Calculated properties

## orthorhombic Nb3GaN (Cmcm, no. 63), (001) plane strained biaxially by +1.6%
r²SCAN results
calculated energy gap: 0.00 eV

## tetragonal Ta8Re (I4/mmm, no. 139)
HSE results
calculated energy gap: 0.00 eV

## monoclinic Cd2Zn2Se3Te (C2, no. 5), +1% (001) biaxial strain, out-of-plane dimension fixed
r2SCAN+D3(BJ) results
calculated energy gap: 1.16 eV

## tetragonal Na2ZnSnSe4 (I-42m, no. 121), under an applied pressure of 4 GPa
LMBJ results
calculated energy gap: 2.24 eV

## rhombohedral CdSn3S3Te (R3m, no. 160)
HSE results
calculated energy gap: 1.23 eV

## rhombohedral BiY2FeO6 (R3, no. 146)
evGW@r2SCAN results
remark: not the ground state
calculated energy gap: 3.90 eV

## Al2SSe2 (I41md), -3.6% uniaxial strain along [110]
PBE0 results
calculated energy gap: 4.28 eV

## Rb2Ge2Se5 (P21/c)
r²SCAN results
calculated energy gap: 2.33 eV

## C26H10F2N4S2 (P-1), at 3 GPa
HSE06+D3 results
calculated energy gap: 0.90 eV

## rhombohedral TiSe2 (R-3m, no. 166), under an applied pressure of 8 GPa
r2SCAN+rVV10 results
calculated energy gap: 0.00 eV
experiment: TiSe2 (1T, normal state (1x1x1), P-3m1) at ambient pressure: band gap = 0.08 eV (300 K, ARPES)

## Nb2WVSe8 (Cmmm)
GGA-PBEsol results
calculated energy gap: 0.00 eV

## tetragonal Na2Zn2SbAs (P-4m2, no. 115)
HSE results
calculated energy gap: 0.54 eV

## NbW3S4Se4 (Imm2), +1% uniaxial strain along [001]
rVV10 results
calculated energy gap: 0.00 eV

## tetragonal Ti2CrN3 (I4/mmm, no. 139)
HSE results
calculated energy gap: 0.00 eV

## WCo5PtAl (Amm2)
rSCAN results
calculated energy gap: 0.00 eV

## hexagonal Bi2Si3O9 (P6_3/m, no. 176), (10-10) plane strained biaxially by +1.5%
WC results
calculated energy gap: 3.55 eV

## trigonal Li3ScBi2 (P-3m1, no. 164)
r2SCAN-L results
calculated energy gap: 0.00 eV

## orthorhombic MoPt3NiSi7 (Pmm2, no. 25)
optPBE-vdW results
calculated energy gap: 0.00 eV

## hexagonal Ti2TaC (P6_3/mmc, no. 194)
WC results
calculated energy gap: 0.00 eV

## TaSeS (Pm)
LAK results
calculated energy gap: 0.00 eV
experiment: TaSeS (1T, P-3m1): band gap = 0 eV (a metal, no gap)

## hexagonal Zr2InN (P6_3/mmc, no. 194)
MGGAC results
calculated energy gap: 0.00 eV

## triclinic C18H10Cl2O2S2 (P-1, no. 2)
r2SCANh results
calculated energy gap: 1.96 eV
experiment: optical gap = 2.08 eV (295 K, optical spectroscopy)

## monoclinic PtCu (C2, no. 5)
r2SCAN+rVV10 results
calculated energy gap: 0.00 eV

## triclinic HfPtSe4 (P1, no. 1), Cm configuration, 67% heteroatomic pairs
r2SCAN+D3(BJ) results
calculated energy gap: 0.67 eV